Calculated properties

According to DFT (LDA), CdTe has a volume of 33 Å³ per atom. When it is measured, the volume is 34.01 Å³/atom (diffraction).
At the DFT-r2SCAN level, alpha-GeTe (space group R3m) shows a volume of 28 Å³ per atom. In experiments on GeTe (Fm-3m), the volume is 26.81 Å³/atom (diffraction).